formula, symmetry, system, expt., functional, net magnetization [μ_B/atom]
orthorhombic Fe₄Co₃Ni, Cmmm, -, -, DFT-PBEsol, 2.07
cubic MnCoAgSn, F4̄3m, uniaxial [111] strain of -1.6%, -, DFT-PBEsol, 1.05
CoNi2Pd, Cmmm, on the lattice of CoNi2Cu, -, DFT (LDA), 0.82
orthorhombic Fe₆CuZn₅B₃, Cmcm, -, -, DFT-PBE, 0.52
hexagonal RuPBr, P6̄m2, at a pressure of 1.5 GPa, -, DFT (LDA), 0.30
orthorhombic TlNi₃F₇, Imma, -, -, PBE+U, 0.00
Ni, Fm-3m, -, saturation moment per atom 0.62 μB (ground state), DFT (LDA), 0.62
La8Rh2Co3, Pm-3m, -, -, DFT-PBE, 0.00
BaMn2As2, I4/mmm, at 20 GPa, -, DFT (r2SCAN), 0.80
MnS, I-4m2, -2.25% biaxial strain in the (001) plane, -, DFT-PBE, 0.00
beta-nickel monoaluminide, -, in the RuAl lattice, -, DFT-PBEsol, 0.00
MnFeSe2, P-4m2, -1.2% biaxial strain in the (001) plane, -, DFT-PBE, 0.84
tetragonal Pb₂RuSnO₆, P4/mmm, -, -, DFT-PBEsol, 0.13
tetragonal Ni₈CO, P4/mmm, uniaxial [001] strain of +1%, -, DFT-PBEsol, 0.24
CoCrCl₆, -, "sheet, uniaxial ε = +2% along the shortest lattice translation", -, DFT-PBEsol, 0.38
vanadium(III) oxybromide, -, "sheet, in-plane εxx = εyy = +4%", -, DFT (r2SCAN), 0.67
tetragonal lithium iron arsenide, P4/nmm, in the LiFeP lattice, -, DFT (r2SCAN), 0.80
tetragonal Pd₂Co₃, I4/mmm, -, -, DFT-PBE, 1.19
rhombohedral calcium manganite, R3̄, -, -, DFT (r2SCAN), 0.00
tetragonal MnPd₄, I4/mmm, -, -, DFT-PBEsol, 0.86
HfZrVTe6, P3m1, -, -, PBE+D3(BJ), 0.14
cubic perovskite SrFeO3, Pm-3m, spins ferromagnetic, "SrFeO3 (Pm-3m): saturation moment per atom 0.7 μB (in a saturating field, 4 K, pulsed-field magnetization along [111])", revTPSS, 0.69
ZrVSe₃Te, -, sheet, -, hybrid DFT (HSE06), 0.26
rhombohedral CoAg₂Al₂, R3̄m, (112̄0)-layered antiferromagnetic order, -, WC, 0.00